Calculations on Fe3Co2Ni2 (Cm) with MACE-MPA-0 (machine-learned potential) yield a lowest optical-branch frequency at the BZ center (negative for an imaginary mode) of 130.8 1/cm. With DFT-r2SCAN, we obtain for CoPtNi2Si4 (No. 6) (+2% biaxial strain in the (001) plane, other dimensions held) a calculated band gap of 0.0 eV. As measured, unstrained Mg (P63/mmc) has a volume of 23.79 Å³/atom (diffraction). With DFT-PBEsol, we obtain for hcp magnesium (-1.5% biaxial strain in the (10-10) plane) an atomic volume of 22 A^3/atom. Calculations on Ba2SrTi3O9 (No. 8) (-1% biaxial strain in the (001) plane) with DFT-PBE yield an E_strain of 2.457 meV/atom and an average in-plane normal stress (+ tensile, − compressive) of -2.811 GPa. With r2SCAN+D3(BJ), we obtain for HfTiSe2Te2 (No. 156) (-0.5% biaxial strain in the (0001) plane) a strain perpendicular to the (0001) plane of 0.252 %. Calculations on a sheet of ReWTe4 with DFT (LDA) yield a N(E) within ~0.2 eV of EF of 0.326 states/eV per atom. With revPBE, we obtain for Cu3Au-type PtCu3 (at 2.5 GPa) (remark: doubtful) a N(E) within ~0.2 eV of EF of 0.417 states/eV per atom and a mean Fermi speed of 5.635 10⁵ m/s. With DFT-PBE, we obtain for SnPbSi (No. 6) a N(E) within ~0.4 eV of EF of 0.194 states/eV per atom.